Computed values

crystal  space group  case  method  remark  result  experimental value
lead(II) zirconate (PbZrO3)  #38  -  PBE  -  a-axis lattice constant 4.153 Å; lattice parameter b 5.914 Å; unit-cell parameter c 6.067 Å; crystal density 7.720 g cm⁻³; mean nearest-neighbour (NN) spacing 2.104 Å; minimum first-shell coordination distance d_min of Pb 2.366 Å  a = 4.134, b = 5.89, c = 5.897 Å (diffraction, on the paper's own axes); PbZrO3 (Pbam): density = 8.3 g/cm³
W3SnS7Se  #156  -  PBEsol  doubtful: it includes the strain energy of another functional's geometry  formation energy -0.60 eV atom⁻¹  -
Ba3Cd2As4  #12  -2.4% [010] uniaxial strain  PBE  -  a-axis lattice constant 17.36 Å; lattice parameter b 4.543 Å; unit-cell parameter c 7.489 Å; crystal density 5.681 g cm⁻³; mean nearest-neighbour (NN) spacing 2.913 Å; minimum first-shell coordination distance d_min of Cd 2.751 Å  Ba3Cd2As4 (C2/m): a = 17.089, b = 4.608, c = 7.304 Å (single crystal, 296 K, single-crystal X-ray diffraction, on the paper's own axes)
ordered GaTe0.5Se0.5  #187  pressurized to 2 GPa  PET-OMat-S+D3(BJ) (machine-learned potential)  -  volume 25.6 A^3/atom  -
Ga3Al2Sb5  C2  -  HSE06@PBE  -  computed smallest direct gap 1.198 eV  Al0.4Ga0.6Sb (alloy, F-43m): band gap = 1.16 eV (300 K, cast ingot, p-type 8.6e17 to 2.8e18 cm-3, optical)
Ba2LaNbO6  #12  biaxially strained by -0.8% in the (010) plane  HSE03  -  computed smallest direct gap 4.449 eV  -
MoW2O9  #65  -1.5% [001] uniaxial strain  PBE0  -  computed smallest direct gap 2.703 eV  -
TiMoTe4  -  sheet, +2% uniaxial strain along a shortest lattice vector, other dimensions held  SevenNet-l3i5 (machine-learned potential)  doubtful: it relaxed to a cell whose proportions differ from the given one's by over 8%  energy relative to the unstrained structure 1.444 meV atom⁻¹; 2D uniaxial stress σ (positive in tension) 0.595 N/m  -
calcium carbonate (CaCO3)  #62  at the lattice parameters of PbCO3  PBEsol  -  lowest ω_opt(Γ) (< 0 if imaginary) -118.3 cm⁻¹; relative permittivity ε_r (electronic contribution, averaged over directions) 2.733; directionally averaged long-wavelength refractive index 1.653  unstrained CaCO3 (R-3c): electronic permittivity = 2.17 (along c, infrared reflectance); unstrained CaCO3 (aragonite, Pnma): refractive index = 1.63 (at 589 nm, average over directions)
dhcp Al  P63/mmc  at 3 GPa  MEAM (force field)  without LO-TO splitting  highest-frequency Γ mode without LO–TO splitting 332 cm⁻¹  -
thorium(IV) oxide (ThO2)  #136  -  PBE0  -  computed E_gap 6.34 eV  ThO2 (fluorite (cubic), Fm-3m): band gap = 5.4 eV (single crystal, spectroscopic ellipsometry)
GeSi3C3Sn  Pm  +1.5% uniaxial strain along [001]  LDA  -  computed E_gap 0.00 eV  -
strontium aluminum niobate (Sr2AlNbO6)  #123  biaxially strained by -3% in the (100) plane  LDA  -  computed E_gap 0.35 eV  -
ordered Hf0.5Zr0.5Ta1.5Nb0.5C3  #8  +2.25% [001] uniaxial strain  PBEsol  -  electronic density of states near the Fermi level (within about 0.4 eV) 0.303 states/eV per atom; energy relative to the unstrained structure 8.344 meV atom⁻¹; longitudinal stress in uniaxial tension (+) or compression (−) 10.52 GPa  -
InAlO3  #8  biaxially strained by -2% in the (001) plane  PBE0@PBE  -  computed E_gap 4.25 eV  -
HfVSe4  Pc  -  PBEsol  -  formation energy -0.82 eV atom⁻¹  -